Computed values

Within PBE+D3(BJ), In2GaAlO6 [P-6m2] is found to have an elastic constant C13 of 121.0 GPa, an elastic constant C33 of 273.6 GPa, an elastic constant C44 of 93.04 GPa, a Hill-averaged Poisson ratio of 0.307, a longitudinal wave velocity of the polycrystalline aggregate of 6.747 km/s and an isotropic aggregate VS of 3.560 km/s.
Within DFT (PBE), B2 CoAl is found to have an elastic constant C13 of 132.4 GPa, an elastic constant C33 of 278.1 GPa and an elastic constant C44 of 142.1 GPa.
ZnSiN2 [R-3m] was studied in DFT (PBEsol), where its elastic constant C13 equals 102.7 GPa, its elastic constant C33 equals 500.0 GPa, its elastic constant C44 equals 65.51 GPa, its Hill-averaged Poisson ratio equals 0.284, its longitudinal wave velocity of the polycrystalline aggregate equals 8.442 km/s and its isotropic aggregate VS equals 4.638 km/s.
Within DFT (PBEsol), Al4PAs2Sb [R3m] is found to have an elastic constant C13 of 37.00 GPa, an elastic constant C33 of 136.5 GPa, an elastic constant C44 of 31.99 GPa, a Hill-averaged Poisson ratio of 0.272, a HV (empirical estimate) of 5.593 GPa and a longitudinal wave velocity of the polycrystalline aggregate of 5.746 km/s.
Within DFT (PBE), In2GaAl3P6 [P3m1, No. 156] is found to have an elastic constant C13 of 35.50 GPa, an elastic constant C33 of 154.5 GPa, an elastic constant C44 of 32.90 GPa, a Hill-averaged Poisson ratio of 0.267, a HV (empirical estimate) of 6.045 GPa and a longitudinal wave velocity of the polycrystalline aggregate of 6.030 km/s.
TiNbRu2 [P4/mmm] was studied in DFT (PBEsol), where its elastic constant C13 equals 194.8 GPa, its elastic constant C33 equals 341.0 GPa and its elastic constant C44 equals 92.02 GPa.
Ba2SrO3 [P-3m1, No. 164] was studied in DFT (PBEsol), where its elastic constant C13 equals 55.05 GPa, its elastic constant C33 equals 143.7 GPa and its elastic constant C44 equals 51.38 GPa.
GaBP2 [R3m, No. 160] was studied in PBE+D3, where its elastic constant C13 equals 42.88 GPa, its elastic constant C33 equals 282.4 GPa, its elastic constant C44 equals 74.68 GPa, its Hill-averaged Poisson ratio equals 0.196, its HV (empirical estimate) equals 12.27 GPa and its longitudinal wave velocity of the polycrystalline aggregate equals 7.601 km/s.
Within DFT (PBE), RhCuAl2 [P4/mmm, No. 123] is found to have an elastic constant C13 of 129.7 GPa, an elastic constant C33 of 182.1 GPa, an elastic constant C44 of 99.20 GPa, a Hill-averaged Poisson ratio of 0.314, a longitudinal wave velocity of the polycrystalline aggregate of 5.876 km/s and an isotropic aggregate VS of 3.058 km/s.
Janus SnSSe was studied in DFT-LDA, where its elastic constant C13 equals 25.86 GPa, its elastic constant C33 equals 39.85 GPa, its elastic constant C44 equals 14.80 GPa and its Hill-averaged Poisson ratio equals 0.269.
Within BLYP, AlB2-type MoB2 is found to have an elastic constant C13 of 180.7 GPa, an elastic constant C33 of 376.4 GPa, an elastic constant C44 of 111.4 GPa, a Hill-averaged Poisson ratio of 0.268, a longitudinal wave velocity of the polycrystalline aggregate of 8.130 km/s and an isotropic aggregate VS of 4.577 km/s.
Within DFT (PBEsol), SrZn2Ag [P4/mmm, No. 123] is found to have an elastic constant C13 of 42.06 GPa, an elastic constant C33 of 87.27 GPa, an elastic constant C44 of 26.07 GPa and a Hill-averaged Poisson ratio of 0.335.
Ca3SeTe2 [P-6m2] was studied in rev-vdW-DF2, where its elastic constant C13 equals 22.12 GPa, its elastic constant C33 equals 95.05 GPa and its elastic constant C44 equals 24.26 GPa.
In [I4/mmm, No. 139] was studied in DFT (PBEsol), where its elastic constant C13 equals 43.52 GPa, its elastic constant C33 equals 50.37 GPa, its elastic constant C44 equals 13.44 GPa, its Hill-averaged Poisson ratio equals 0.453, its longitudinal wave velocity of the polycrystalline aggregate equals 2.603 km/s and its isotropic aggregate VS equals 0.766 km/s. Experiment gives it a C13 of 41.51 GPa (tetragonal, single crystal, 300 K, adiabatic), a C33 of 45.15 GPa (tetragonal, single crystal, 300 K, adiabatic), a C44 of 6.55 GPa (single crystal, 293 K), a Poisson's ratio of 0.441 (body-centered tetragonal, 293 K), a longitudinal speed of sound of 2.46 km/s (298 K) and a transverse speed of sound of 710 m/s, or 0.71 km/s (A6 (tetragonal)).
Within DFT (PBE), HfGeO4 [P-421m, No. 113] is found to have an elastic constant C13 of 139.5 GPa, an elastic constant C33 of 448.1 GPa, an elastic constant C44 of 110.8 GPa, a Hill-averaged Poisson ratio of 0.269, a longitudinal wave velocity of the polycrystalline aggregate of 6.698 km/s and an isotropic aggregate VS of 3.763 km/s.
ordered Mg0.5Cd0.5Te0.25Se0.75 [R3m, No. 160] was studied in DFT (PBEsol), where its elastic constant C13 equals 32.06 GPa, its elastic constant C33 equals 73.62 GPa, its elastic constant C44 equals 12.09 GPa, its Hill-averaged Poisson ratio equals 0.359, its longitudinal wave velocity of the polycrystalline aggregate equals 3.761 km/s and its isotropic aggregate VS equals 1.765 km/s.
Ag2TaNbO6 [R-3] was studied in DFT (PBEsol), where its elastic constant C13 equals 156.2 GPa, its elastic constant C33 equals 267.2 GPa, its elastic constant C44 equals 71.98 GPa, its Hill-averaged Poisson ratio equals 0.343, its longitudinal wave velocity of the polycrystalline aggregate equals 5.922 km/s and its isotropic aggregate VS equals 2.896 km/s.
Within r2SCAN+SOC, Na [I4/mmm] is found to have an elastic constant C13 of 7.06 GPa, an elastic constant C33 of 9.00 GPa, an elastic constant C44 of 6.16 GPa and a Hill-averaged Poisson ratio of 0.338. Experiment gives Na (bcc, Im-3m) a Poisson's ratio of 0.315 (90 K).
ScTiN2 [P4/mmm] was studied in r2SCAN meta-GGA, where its elastic constant C13 equals 121.5 GPa, its elastic constant C33 equals 511.4 GPa, its elastic constant C44 equals 194.5 GPa, its Hill-averaged Poisson ratio equals 0.197, its longitudinal wave velocity of the polycrystalline aggregate equals 10.20 km/s and its isotropic aggregate VS equals 6.270 km/s.
delta′-NbN [P63/mmc] was studied in r2SCAN meta-GGA, where its elastic constant C13 equals 164.3 GPa, its elastic constant C33 equals 783.8 GPa, its elastic constant C44 equals 261.3 GPa, its Hill-averaged Poisson ratio equals 0.269, its longitudinal wave velocity of the polycrystalline aggregate equals 8.250 km/s and its isotropic aggregate VS equals 4.635 km/s. Measurements on NbN (hexagonal epsilon-NbN, P63/mmc) find a Poisson's ratio of 0.272 (ceramic, 300 K, ultrasonic interferometry), a longitudinal speed of sound of 8.77 km/s (ceramic, 300 K, ultrasonic interferometry) and a transverse speed of sound of 4.91 km/s (ceramic, 300 K, ultrasonic interferometry).
Within DFT (PBE), delta-WN [P-6m2, No. 187] is found to have an elastic constant C13 of 252.2 GPa, an elastic constant C33 of 699.9 GPa and an elastic constant C44 of 110.9 GPa.
BeCd2Se2Te [P3m1, No. 156] was studied in DFT (PBE), where its elastic constant C13 equals 31.35 GPa, its elastic constant C33 equals 95.63 GPa, its elastic constant C44 equals 16.43 GPa, its Hill-averaged Poisson ratio equals 0.322, its longitudinal wave velocity of the polycrystalline aggregate equals 3.734 km/s and its isotropic aggregate VS equals 1.913 km/s.
ZrGeO4 [I-4m2] was studied in r2SCAN+rVV10, where its elastic constant C13 equals 150.9 GPa, its elastic constant C33 equals 278.7 GPa, its elastic constant C44 equals 41.84 GPa, its Hill-averaged Poisson ratio equals 0.365, its longitudinal wave velocity of the polycrystalline aggregate equals 7.384 km/s and its isotropic aggregate VS equals 3.407 km/s.
epsilon-HfH2 was studied in DFT-LDA, where its elastic constant C13 equals 137.4 GPa, its elastic constant C33 equals 189.0 GPa, its elastic constant C44 equals 44.01 GPa, its Hill-averaged Poisson ratio equals 0.398, its longitudinal wave velocity of the polycrystalline aggregate equals 4.223 km/s and its isotropic aggregate VS equals 1.737 km/s.
Within optB86b-vdW, TaMoC2 [P4/mmm, No. 123] is found to have an elastic constant C13 of 135.4 GPa, an elastic constant C33 of 699.2 GPa, an elastic constant C44 of 157.9 GPa, a Hill-averaged Poisson ratio of 0.250, a longitudinal wave velocity of the polycrystalline aggregate of 7.219 km/s and an isotropic aggregate VS of 4.167 km/s.
Ag2PbAsI [P3m1, No. 156] was studied in PBE+D3, where its elastic constant C13 equals 25.65 GPa, its elastic constant C33 equals 45.68 GPa, its elastic constant C44 equals 3.81 GPa, its Hill-averaged Poisson ratio equals 0.408, its longitudinal wave velocity of the polycrystalline aggregate equals 2.411 km/s and its isotropic aggregate VS equals 0.950 km/s.
Within DFT (PBE), ScGaAlN3 [I4mm, No. 107] is found to have an elastic constant C13 of 151.9 GPa, an elastic constant C33 of 334.9 GPa, an elastic constant C44 of 187.5 GPa, a Hill-averaged Poisson ratio of 0.218, a longitudinal wave velocity of the polycrystalline aggregate of 8.857 km/s and an isotropic aggregate VS of 5.320 km/s.
YScGaN3 [P3m1, No. 156] was studied in DFT (PBEsol), where its elastic constant C13 equals 100.2 GPa, its elastic constant C33 equals 378.5 GPa, its elastic constant C44 equals 79.99 GPa, its Hill-averaged Poisson ratio equals 0.317, its longitudinal wave velocity of the polycrystalline aggregate equals 7.187 km/s and its isotropic aggregate VS equals 3.718 km/s.
Al2CS [P3m1, No. 156] was studied in DFT (PBEsol), where its elastic constant C13 equals 31.41 GPa, its elastic constant C44 equals 39.31 GPa, its longitudinal wave velocity of the polycrystalline aggregate equals 8.117 km/s, its isotropic aggregate VS equals 4.736 km/s and its elastic Debye temperature θD equals 629.2 K.
ordered Cd0.5Zn0.5Se [P3m1, No. 156] was studied in DFT (PBEsol), where its elastic constant C13 equals 38.65 GPa, its elastic constant C33 equals 105.8 GPa, its elastic constant C44 equals 16.82 GPa, its Hill-averaged Poisson ratio equals 0.344, its longitudinal wave velocity of the polycrystalline aggregate equals 3.870 km/s and its isotropic aggregate VS equals 1.887 km/s.
In2AlPAs2 [I-4m2, No. 119] was studied in DFT-LDA, where its elastic constant C13 equals 52.64 GPa, its elastic constant C33 equals 97.28 GPa, its elastic constant C44 equals 45.20 GPa, its Hill-averaged Poisson ratio equals 0.283, its HV (empirical estimate) equals 5.210 GPa and its longitudinal wave velocity of the polycrystalline aggregate equals 4.835 km/s.
Within GFN1-xTB (tight binding), ordered Ge0.2Si0.8C [I-4, No. 82] is found to have an elastic constant C13 of 134.9 GPa, an elastic constant C33 of 318.2 GPa, an elastic constant C44 of 168.7 GPa, a Hill-averaged Poisson ratio of 0.225, a HV (empirical estimate) of 19.94 GPa and a longitudinal wave velocity of the polycrystalline aggregate of 10.24 km/s.